{"compound": "Cu2O", "space_group": "Pn-3m", "system": "Ge(Cu), 6.25% Ge doping", "method": "PBEsol", "remark": "doubtful", "total spin moment ms of the cell [Bohr magnetons]": 0.310, "largest local spin magnetic moment μ_spin [Bohr magnetons]": 0.025}
{"compound": "Mo2S3", "space_group": "P2_1/m", "expt.": "formation enthalpy -98 kcal/mol (298 K)", "method": "SevenNet-l3i5 (machine-learned potential)", "enthalpy of formation [eV atom⁻¹]": -0.72}
{"compound": "SrCaSn(110) surface", "space_group": "F-43m", "system": "8.2 Å thick layer", "method": "HSEsol", "remark": "doubtful: it includes the strain energy of another functional's geometry", "surface energy per unit area [J/m2]": 0.63}
{"compound": "Cs2CaI2Cl2", "space_group": "I4/mmm", "method": "r²SCAN", "remark": "doubtful: two programs disagree under PBEsol", "conduction-band effective mass [m₀]": 0.44}
{"compound": "Rh2Pt(101) surface", "space_group": "I4/mmm", "system": "10.5 Å thick layer", "method": "HSE12", "remark": "doubtful: it includes the strain energy of another functional's geometry", "surface energy per unit area [J/m2]": 2.27}
{"compound": "YLuNBi", "space_group": "P4/nmm", "method": "MACE-MPA-0 (machine-learned potential)", "atomic volume [A^3/atom]": 22.8}
{"compound": "Nb2SC MAX phase", "space_group": "P6_3/mmc", "system": "neutral V(C), periodic cell with 32 atoms", "method": "PBEsol", "average nearest-neighbor outward relaxation at the defect site [Å]": -0.029, "max. displacement of host atoms [Å]": 0.056}
{"compound": "TaNbW2", "space_group": "F-43m", "system": "Pb substituting for Nb, 1 in 8", "method": "PBEsol", "remark": "doubtful", "energy of substitution [eV]": 2.67}
{"compound": "Pb7Ga2", "space_group": "P-31m", "method": "r²SCAN", "atomic volume [A^3/atom]": 28.9}
{"compound": "Mg2Ge2PAs3", "space_group": "C2", "method": "r²SCAN+D3(BJ)-ATM", "calculated largest spacing between adjacent energy levels near the Fermi level [eV]": 1.532, "calculated highest occupied to lowest unoccupied eigenvalue gap [eV]": 1.532}
{"compound": "Ti3In", "space_group": "Fm-3m", "method": "HSE06", "density of states N(E) averaged over approximately EF ± 0.2 eV [states/eV per atom]": 0.512, "spin polarisation in the vicinity of the Fermi level [%]": -11.35, "largest local spin magnetic moment μ_spin [Bohr magnetons]": 1.699}
{"compound": "CsAuTe", "space_group": "Pmma", "expt.": "volume 39.55 Å³/atom (diffraction)", "method": "PBEsol", "atomic volume [A^3/atom]": 38.4}
{"compound": "In8PAs3Sb4", "space_group": "Pmm2", "system": "Sn(In) (site 8 of 8), 1 out of 16", "method": "r²SCAN+D3(BJ)-ATM", "remark": "doubtful", "energy of substitution [eV]": 0.96}
{"compound": "Hf2N2Se", "space_group": "Immm", "method": "PET-MAD-S 1.6 (machine-learned potential)", "atomic volume [A^3/atom]": 17.5}
{"compound": "Cd4ZnSSe4", "space_group": "Imm2", "method": "LDA", "calculated bandgap energy [eV]": 0.58}
{"compound": "In2Al6As7Sb", "space_group": "P3m1", "system": "Si(Al) (site 1 of 6), 1 out of 18", "method": "r²SCAN", "lattice constant a [Å]": 4.118, "unit-cell parameter c [Å]": 27.14, "average distance from the dopant site to its 4 nearest neighbors [Å]": 2.475, "relative change in volume per atom [%]": -0.132}